DFT results

[DFT-PBEsol] LiGaO2 in I41/amd: c33 = 163.2 GPa, c44 = 118.9 GPa, νH = 0.225, longitudinal acoustic velocity (polycrystalline average) = 7.082 km s⁻¹, polycrystalline shear wave velocity = 4.219 km s⁻¹, elastic-constant Debye temperature TD = 676.1 K; vs experiment: LiGaO2 (orthorhombic, class 2mm, Pna21): transverse speed of sound = 3500 m/s (piezoelectrically stiffened shear mode v4D)
[DFT-PBEsol] delafossite CuAlO₂ in R3̄m, P = 4 GPa: c33 = 624.1 GPa, c44 = 35.89 GPa, νH = 0.315, longitudinal acoustic velocity (polycrystalline average) = 7.700 km s⁻¹, polycrystalline shear wave velocity = 3.998 km s⁻¹, elastic-constant Debye temperature TD = 624.5 K
[DFT-PBEsol] Sr₂NCl in R3̄m: c33 = 92.99 GPa, c44 = 30.11 GPa, νH = 0.249, longitudinal acoustic velocity (polycrystalline average) = 4.799 km s⁻¹, polycrystalline shear wave velocity = 2.772 km s⁻¹, elastic-constant Debye temperature TD = 325.4 K
[DFT-PBEsol] AlBN₂ in P4̄m2: c33 = 515.7 GPa, c44 = 212.2 GPa, νH = 0.227, Vickers hardness (empirical model) = 26.92 GPa, longitudinal acoustic velocity (polycrystalline average) = 12.21 km s⁻¹, polycrystalline shear wave velocity = 7.256 km s⁻¹
[DFT-PBEsol] delafossite AgInO₂: c33 = 320.8 GPa, c44 = 11.11 GPa, νH = 0.383
[DFT-PBEsol] YCo₂B₂ (yttrium cobalt boride) in I4/mmm: c33 = 200.8 GPa, c44 = 111.1 GPa, νH = 0.198, longitudinal acoustic velocity (polycrystalline average) = 6.800 km s⁻¹, polycrystalline shear wave velocity = 4.172 km s⁻¹, elastic-constant Debye temperature TD = 608.7 K
[DFT-PBEsol] BaAlGeH in P3m1: c33 = 63.12 GPa, c44 = 43.48 GPa, νH = 0.190, longitudinal acoustic velocity (polycrystalline average) = 4.676 km s⁻¹, polycrystalline shear wave velocity = 2.894 km s⁻¹, elastic-constant Debye temperature TD = 346.1 K
[DFT-PBEsol] beta-cristobalite SiO₂ in I4̄2d, +0.75% equibiaxial strain in (001): c33 = 80.43 GPa, c44 = 20.93 GPa, E(ε) − E(0) = 0.130 meV per atom, direction-averaged in-plane stress σip (positive for tension) = 0.311 GPa, νH = 0.053, longitudinal acoustic velocity (polycrystalline average) = 5.330 km s⁻¹; vs experiment: unstrained SiO2 (amorphous): longitudinal speed of sound = 5970 m/s (fused silica); unstrained SiO2 (amorphous, vitreous): Poisson's ratio = 0.17 (298 K)
[DFT-PBEsol] ScAlN2 in P-4m2, -1.6% biaxial strain in the (001) plane: c33 = 262.1 GPa, c44 = 61.55 GPa, E(ε) − E(0) = 3.813 meV per atom, direction-averaged in-plane stress σip (positive for tension) = -3.164 GPa, νH = 0.364, longitudinal acoustic velocity (polycrystalline average) = 8.511 km s⁻¹
[DFT-PBEsol] CaBGeH in P3m1: c33 = 112.3 GPa, c44 = 62.51 GPa, νH = 0.170, longitudinal acoustic velocity (polycrystalline average) = 6.567 km s⁻¹, polycrystalline shear wave velocity = 4.142 km s⁻¹, elastic-constant Debye temperature TD = 576.6 K
[DFT-PBEsol] PtCuAl3 in P3m1: c33 = 310.7 GPa, c44 = 73.33 GPa, direction-averaged Drude plasma frequency = 5.378 eV, basal-plane Drude plasma energy ħω_p = 5.635 eV, Drude plasma frequency for light polarized along c = 4.824 eV, ρ × λ (directional average) = 16.17 10⁻¹⁶ Ω m²
[DFT-PBEsol] Nb₂TiC₃ (niobium titanium carbide) in P3̄m1: c33 = 534.9 GPa, c44 = 233.3 GPa, direction-averaged Drude plasma frequency = 6.171 eV, basal-plane Drude plasma energy ħω_p = 6.099 eV, Drude plasma frequency for light polarized along c = 6.310 eV, ρ × λ (directional average) = 9.104 10⁻¹⁶ Ω m²
[DFT-r2SCAN] HfZrTi2N4 in I-4m2: c33 = 562.1 GPa, c44 = 145.4 GPa, νH = 0.241, longitudinal acoustic velocity (polycrystalline average) = 7.882 km s⁻¹, polycrystalline shear wave velocity = 4.606 km s⁻¹, elastic-constant Debye temperature TD = 688.8 K
[DFT-r2SCAN] TaTiMoP₃ (tantalum titanium molybdenum phosphide) in P3m1: c33 = 390.6 GPa, c44 = 174.9 GPa, direction-averaged Drude plasma frequency = 2.048 eV, basal-plane Drude plasma energy ħω_p = 1.934 eV, Drude plasma frequency for light polarized along c = 2.259 eV, ρ × λ (directional average) = 30.29 10⁻¹⁶ Ω m²
[DFT-PBEsol] alpha-Mg, P = 0.5 GPa: c33 = 73.13 GPa, c44 = 19.50 GPa, νH = 0.276, longitudinal acoustic velocity (polycrystalline average) = 6.120 km s⁻¹, polycrystalline shear wave velocity = 3.402 km s⁻¹, elastic-constant Debye temperature TD = 401.3 K; vs experiment: Mg (A3, P63/mmc) at ambient pressure: Poisson's ratio = 0.291 (298 K); Mg (P63/mmc) at ambient pressure: longitudinal speed of sound = 5.7 km/s (298 K), transverse speed of sound = 3.1 km/s (293 K), Debye temperature = 400 K (compiled low-temperature limit); Mg (hcp, P63/mmc) at ambient pressure: C33 = 61 GPa (single crystal, 298 K), C44 = 16.8 GPa (single crystal, 298 K)
[rev-vdW-DF2] BN in P6̄m2: c33 = 34.91 GPa, c44 = 5.89 GPa, νH = 0.220; vs experiment: BN (cubic, F-43m): Poisson's ratio = 0.121 (298 K, isotropic aggregate average from single-crystal elastic constants)